DFT results

At the vdW-DF-cx level, TiVCl6 (P-31m) (+0.8% uniaxial strain along [0001]) shows a density of electronic states g(E) within roughly 0.2 eV on either side of the Fermi level of 0.658 states/eV per atom, a degree of spin polarisation around EF of 70.86 % and a highest spin magnetic moment among all atomic sites of 1.861 Bohr magnetons. As measured, Li (Im-3m) has a volume of 21.61 Å³/atom (293 K, diffraction). According to DFT (PBEsol), Li (Im-3m) (started as I-43d) has a V/N of 20.1 Å³/atom. According to r2SCAN+D3(BJ)-ATM, 1T-platinum(IV) selenide (P-3m1, No. 164) (uniaxial strain ε = +1.2% along [1-100]) (remark: doubtful: it relaxed to a cell whose proportions differ from the given one's by over 8%) has a density of electronic states g(E) within roughly 0.2 eV on either side of the Fermi level of 0.093 states/eV per atom, an E_strained − E_unstrained of 1.244 meV per atom and a uniaxial tensile stress (negative in compression) of 1.477 GPa. At the WC level, W2MoCrN4 (P-3m1, No. 164) (uniaxial strain ε = -0.75% along [11-20]) (remark: doubtful) shows a density of electronic states g(E) within roughly 0.2 eV on either side of the Fermi level of 0.450 states/eV per atom.